{"formula": "Al5N2P2As", "sg": "Imm2", "xc": "r²SCAN", "average volume per atom [A^3/atom]": 16.1}
{"formula": "CdAuCuSiTe4", "sg": "I-4", "xc": "optB88-vdW", "average volume per atom [A^3/atom]": 31.0}
{"formula": "Li2Ni4AsP3", "sg": "Amm2", "xc": "GGA-PBEsol", "average volume per atom [A^3/atom]": 13.2}
{"formula": "Al4PAs3", "sg": "P-4m2", "case": "(001) in-plane biaxial strain of +3%", "xc": "r²SCAN", "average volume per atom [A^3/atom]": 22.9}
{"formula": "Sn4InSr", "sg": "C2/m", "xc": "r²SCAN", "average volume per atom [A^3/atom]": 29.5}
{"formula": "SnSr2O2SeS", "sg": "Cm", "case": "(100) in-plane biaxial strain of +0.5%", "xc": "r²SCAN", "average volume per atom [A^3/atom]": 20.9}
{"formula": "CdAu2SiTe4", "sg": "I-42m", "xc": "r2SCAN+D3(BJ)", "average volume per atom [A^3/atom]": 30.3}
{"formula": "NbGaMg4O8", "sg": "F-43m", "xc": "PET-MAD-S 1.6 (machine-learned potential)", "average volume per atom [A^3/atom]": 10.7}
{"formula": "Sc2InAl3As6", "sg": "Pm", "xc": "PET-OMat-S (machine-learned potential)", "average volume per atom [A^3/atom]": 20.3}
{"formula": "SrMg2H6", "sg": "P-31m", "case": "-0.75% biaxial strain in the (11-20) plane", "xc": "HSE", "average volume per atom [A^3/atom]": 12.9}
{"formula": "Mn2B2Si", "sg": "Cmmm", "case": "-0.8% biaxial strain in the (001) plane", "xc": "r2SCAN+rVV10", "average volume per atom [A^3/atom]": 8.2}
{"formula": "InZr4SiN2", "sg": "P-6m2", "xc": "r²SCAN", "average volume per atom [A^3/atom]": 16.5}
{"formula": "MgLi2SiSe4", "sg": "Pmn21", "xc": "PET-MAD-S 1.6 (machine-learned potential)", "average volume per atom [A^3/atom]": 23.6}
{"formula": "Pt3Pd3Ta4", "sg": "Cmmm", "xc": "GGA-PBEsol", "average volume per atom [A^3/atom]": 15.7}
{"formula": "Ir2ZnGa", "sg": "Fm-3m", "xc": "HSE", "average volume per atom [A^3/atom]": 13.6}
{"formula": "Cs2Rb3KAt6", "sg": "Cm", "xc": "HSE", "average volume per atom [A^3/atom]": 57.0}
{"formula": "4H-Ag", "sg": "P63/mmc", "case": "+2% biaxial strain in the (0001) plane", "xc": "r2SCAN-L", "average volume per atom [A^3/atom]": 18.2, "measured": "unstrained Ag (P63/mmc): volume 18.04 Å³/atom (diffraction)"}
{"formula": "AlRh2Mo", "sg": "P4/mmm", "xc": "PET-OMAD-S (machine-learned potential)", "average volume per atom [A^3/atom]": 13.7}
{"formula": "GeSi3", "sg": "P-6m2", "xc": "GFN1-xTB (tight binding)", "average volume per atom [A^3/atom]": 22.6}
{"formula": "CaMnCr4Se8", "sg": "F-43m", "case": "-0.5% uniaxial strain along [111]", "xc": "r²SCAN", "average volume per atom [A^3/atom]": 23.0}
{"formula": "PbCdC4N4S4", "sg": "C2", "xc": "r2SCAN+SOC", "remark": "doubtful: it relaxed to a cell whose proportions differ from the given one's by over 8%", "average volume per atom [A^3/atom]": 20.2}
{"formula": "Ni2Cr", "sg": "Cmcm", "xc": "SevenNet-0 (machine-learned potential)", "average volume per atom [A^3/atom]": 11.0}
{"formula": "PbSnAg6Ba2", "sg": "Amm2", "xc": "HSEsol", "average volume per atom [A^3/atom]": 25.7}
{"formula": "BaNd3N", "sg": "Pm-3m", "xc": "r²SCAN", "average volume per atom [A^3/atom]": 28.6}